Calculated properties

formula, symmetry, case, experiment, method, remark, result
CdO, Fm-3m, -1.5% uniaxial strain along [001], unstrained CdO (Fm-3m): volume 12.94 Å³/atom (diffraction), MACE-MPA-0 (machine-learned potential), -, V/N 13.5 Å³ per atom
Sn3Ge5Se8, Cm, Cm order with 25% unlike pairs, -, rev-vdW-DF2, -, ΔH_f -0.32 eV atom⁻¹
Sc2NbB6, P6/mmm, "+3.6% shear, axes [11-20] and [1-100]", -, DFT (PBEsol), -, DOS near E_F (about ±0.2 eV) 0.182 states/eV per atom; energy relative to the unstrained structure 10.18 meV per atom; shear stress σ_s 9.697 GPa
IrPt, R-3m, -, -, MS-B86bl, -, ΔH_f 0.08 eV atom⁻¹
Sc3Ni2Ag3, P-62m, -, -, DFT-LDA, -, V/N 16.1 Å³ per atom
Li2MgY3S6, C2/m, -, -, r²SCAN+SOC, -, DOS near E_F (about ±0.4 eV) 0.228 states/eV per atom
LaNi7O12, Im-3, -, -, N12, -, DOS near E_F (about ±0.4 eV) 0.658 states/eV per atom; spin polarization ratio near the Fermi energy -19.71 %; largest atomic spin magnetic moment 0.430 μ_B
TiN, P6_3/mmc, -, "TiN (cubic, Fm-3m): formation enthalpy -338.1 kJ/mol (298 K)", HSE06 hybrid DFT, doubtful: it includes the strain energy of another functional's geometry, ΔH_f -1.66 eV atom⁻¹